Calculated properties

Task: estimate the hybrid DFT (HSE06) result for a freestanding sheet of GeSc₂SeTe₃.
Answer: calculated band gap 0.00 eV

Q: What does WC give for Cd2ZnSe3 (I-4m2)?
A: The calculated band gap is 0.45 eV.
As measured, Cd2ZnSe3 (alloy, P63mc) has a band gap of 1.99 eV (295 K, photoluminescence).

Task: estimate the B3LYP result for TiO₂-II (Pbcn).
Answer: calculated band gap 4.30 eV
Experimentally, TiO2 (Pbcn) has a band gap of 3.18 eV (powder, nanostructure, valence-loss EELS and UV-VIS diffuse reflectance).

Q: What does SCAN give for monoclinic HfGeSiO₆ (P2)?
A: The calculated band gap is 4.95 eV.

Q: What does DFT (r2SCAN) give for orthorhombic NiWZr (Imma) (spins antiparallel between neighbouring (010) planes)?
A: The calculated band gap is 0.00 eV.

Q: What does GW (G0W0@PBEsol) give for InGaS2 (P-6m2)?
A: The calculated band gap is 1.90 eV.

Q: What does DFT (PBE) give for hexagonal HfMnSi (P6₃/mmc) (remark: doubtful)?
A: The calculated band gap is 0.00 eV.

Task: estimate the DFT (LDA) result for tetragonal ZnCa₄O₅ (I4/mmm).
Answer: calculated band gap 2.68 eV